{"compound": "Sr8Pd23HfO32", "space_group": "I-4m2", "system": "(100) surface plane", "method": "r2SCAN", "E_surf [J/m²]": 1.70}
{"compound": "NdSe2", "space_group": "P2_1/c", "method": "r2SCAN", "shear elastic modulus [GPa]": 39, "modulus of elasticity [GPa]": 99}
{"compound": "Y3CoO6", "space_group": "Cmc2_1", "method": "HSE06", "remark": "the magnetic order is undecided", "max. atomic moment [μB]": 2.85, "saturation magnetisation μ_0M_s [T]": 0.35, "energy of the lowest non-ferromagnetic order relative to the ferromagnetic state [meV per magnetic atom]": 1}
{"compound": "chalcopyrite CdGeP2", "space_group": "I-42d", "method": "G0W0 with spin-orbit coupling", "calculated VBM–CBM gap [eV]": 1.64, "lab value": "band gap 1.8 eV"}
{"compound": "Rb2In2B2P4O16(OH)2", "space_group": "P-1", "method": "QSGW", "minimum direct band gap (QSGW) [eV]": 9.39}
{"compound": "CdAlSbTe", "space_group": "R3m", "method": "HSE06 with spin-orbit coupling where it matters, averaged at 300 K, over all directions", "HSE06 mean hole effective mass mh* [m_0]": 0.33}
{"compound": "fergusonite YNbO4", "space_group": "C2/c", "system": "Mn on Nb's site", "method": "the study of a defect in HSE06 (with r²SCAN's lattice and size correction)", "EC − ED (HSE06) [eV]": 4.54, "HSE06 defect acceptor level above the VBM [eV]": 2.06, "HSE06 energy separation between the deepest defect level and the nearest band edge [eV]": 2.60}
{"compound": "PdGa3(NO2)4(NO3)16", "space_group": "C2", "system": "pH: 7", "method": "a Pourbaix diagram (r²SCAN+rVV10, with tabulated energies of ions and oxides)", "energy above the Pourbaix hull at pH = 7 and E = 1.23 V [eV per atom]": 0.32, "mole fraction of constituent elements other than O and H leached or evolved as gas at 1.23 V, pH 7 [%]": 83, "V(O-containing solid products)/V(parent) at pH 7, E = 1.23 V": 0.1}
{"compound": "SrMg2O3", "space_group": "P-3m1", "method": "r2SCAN", "V/N [Å³ per atom]": 11.7}
{"compound": "CaPdF6", "space_group": "R-3", "method": "r2SCAN", "V/N [Å³ per atom]": 14.2, "lab value": "volume 14.18 Å³/atom (diffraction)"}
{"compound": "Ba2NF", "space_group": "R-3m", "system": "(10-17) surface plane", "method": "r2SCAN", "E_surf [J/m²]": 0.37}
{"compound": "LiCa4B3N6", "space_group": "Im-3m", "system": "(310) surface plane", "method": "r2SCAN", "E_surf [J/m²]": 1.43}
{"compound": "inverse spinel MgGa2O4", "space_group": "Imma", "system": "lithium at an interstitial site", "method": "r2SCAN", "excess volume of the cell with one added Li atom over the pristine cell [Å³]": 10.2, "Δμ_tot of the cell upon incorporation of a single Li atom [μB]": 0.00}
{"compound": "Gd2Al3", "space_group": "R-3m", "system": "(0001) surface plane", "method": "RPBE", "H adsorption energy (RPBE) [eV]": -0.31, "RPBE Ead(OH) [eV]": -1.25, "energy of adsorption of H minus that of OH using the Hammer–Hansen–Nørskov revised PBE (RPBE) functional [eV]": 0.93}
{"compound": "Bi2Mo3O12", "space_group": "P2_1/c", "system": "zinc atom occupying a bismuth lattice site", "method": "the study of a defect (r²SCAN, against HSE06's band edges)", "defect formation energy at mid-gap under the most favorable growth conditions [eV]": 1.40}
{"compound": "Sc3Rh4Si4", "space_group": "Immm", "method": "r2SCAN", "elongation of the Wulff polyhedron": 1.1, "flatness of the Wulff construction": 1.01, "Wulff area fraction of the main facet family [%]": 48, "area-averaged γ of the equilibrium crystal shape (ECS) [J/m²]": 1.766, "E_f of a 5 nm nanoparticle [eV per atom]": -0.868, "sphericity Ψ of the equilibrium particle shape": 0.94}
{"compound": "CdGa4As4S", "space_group": "I-4", "method": "r2SCAN", "volumetric mass density [g/cm3]": 5.15, "formation energy with respect to competing phases [meV/atom]": 88, "cohesive energy per atom [eV per atom]": 3.11}
{"compound": "NaB6", "space_group": "Pm-3m", "method": "PBEsol", "shear elastic modulus [GPa]": 79, "modulus of elasticity [GPa]": 200}
{"compound": "α-BaCu2Se2", "system": "neutral selenium vacancy defect, Se-rich", "method": "r2SCAN", "energy of formation [eV]": 3.09}
{"compound": "chalcopyrite ZnGeP2", "method": "evGW0", "calculated VBM–CBM gap [eV]": 2.08, "lab value": "band gap 2.2 eV (chalcopyrite, 298 K)"}
{"compound": "Rh2Pd13", "space_group": "P-1", "system": "(-113) surface plane", "method": "RPBE", "RPBE Ead(CO) [eV]": -1.822}
{"compound": "Cs3Ca2F7", "space_group": "I4/mmm", "method": "r2SCAN", "shear elastic modulus [GPa]": 20, "modulus of elasticity [GPa]": 52}
{"compound": "PbC2O4", "space_group": "P-1", "method": "r²SCAN+rVV10", "formation energy per atom [eV per atom]": -1.32, "lab value": "formation enthalpy -851.4 kJ/mol (298 K)"}
{"compound": "Li4PdCrO6", "space_group": "C2", "method": "HSE06", "calculated VBM–CBM gap [eV]": 2.39}
{"compound": "Mg4Te3Se", "space_group": "Pmn2_1", "method": "r²SCAN+rVV10", "V/N [Å³ per atom]": 31.4}
{"compound": "In2TeSe2", "space_group": "I41md", "method": "r2SCAN", "electronic dielectric permittivity εel (r2SCAN meta-GGA)": 5.76}
{"compound": "Co5Pt2", "space_group": "C2/m", "method": "r2SCAN", "V/N [Å³ per atom]": 12.3}
{"compound": "BiIrS", "space_group": "P213", "method": "QSGW with the vertex", "vertex-corrected QSGW band gap [eV]": 1.20, "vertex-corrected QSGW direct band gap [eV]": 1.59}
{"compound": "Fe9O10", "space_group": "P-1", "method": "r²SCAN+U", "E_f(V_O) at the surface [eV]": 4.10}
{"compound": "Sc2SiS", "space_group": "I4_1/amd", "method": "r2SCAN", "V/N [Å³ per atom]": 19.2}
{"compound": "Ga3SiCN3", "space_group": "Pm", "system": "(001) surface plane", "method": "r²SCAN+rVV10", "remark": "may be polar", "E_surf [J/m²]": 2.40}
{"compound": "CaIn2O4", "space_group": "Fd-3m", "system": "(100) surface", "method": "HSE06, as a correction to r²SCAN+rVV10", "ionisation energy calculated with HSE06 [eV]": 6.43, "EA (HSE06, most stable surface) [eV]": 2.81}